Crystal  Symmetry  System  Functional  Remark  Result  experiment
ordered TlGaSe0.25S0.25Te1.5  Pm  -  BEEF-vdW  doubtful: it includes the strain energy of another functional's geometry  heat of formation -0.22 eV per atom  -
TiSi2-type TiGe2  -  uniaxial [100] strain of +2%  HSE06  -  density of states within about 0.2 eV of the Fermi energy 0.269 states/eV per atom; strain energy per atom 3.880 meV atom⁻¹; σ (uniaxial, tension positive) 4.042 GPa  -
Ti3IrCo2  P-3m1  -  r²SCAN  doubtful: it includes the strain energy of another functional's geometry  heat of formation -0.64 eV per atom  -
RuInO4  P21/c  -  MACE-MPA-0 (machine-learned potential)  -  wavenumber of the lowest-lying optical phonon at the Brillouin zone centre (negative if imaginary) 84.84 cm^-1  -
CoPtPdNi5  P4/mmm  uniaxial [110] strain of +0.5%  EAM (force field)  -  volume per atom 11.8 Å³ per atom  -
Ba2IrO4  I4/mmm  +1% (001) biaxial strain  PET-OMat-S (machine-learned potential)  -  volume per atom 16.1 Å³ per atom  -
Ca2H3Br  P-3m1  +0.8% uniaxial strain along [0001]  LDA  -  strain energy per atom 0.129 meV atom⁻¹; σ (uniaxial, tension positive) 0.718 GPa  -
ZrSn  Cmcm  -  HISS  -  calculated bandgap energy 0.00 eV  -
Rb3VTe4  I-43m  constrained to the K3VTe4 lattice  r²SCAN  -  elastic stiffness c11 37.63 GPa; elastic stiffness c12 11.14 GPa; elastic stiffness c44 -2.76 GPa  -
HfMn2Ga5  I4/mmm  NM calculation  PBEsol  -  calculated bandgap energy 0.00 eV  -
ThCuNO  P4/nmm  -  r²SCAN  -  heat of formation -1.76 eV per atom  -
wurtzite InN  P6_3mc  -  PBEsol  -  volume per atom 15.5 Å³ per atom  volume 15.39 Å³/atom (diffraction)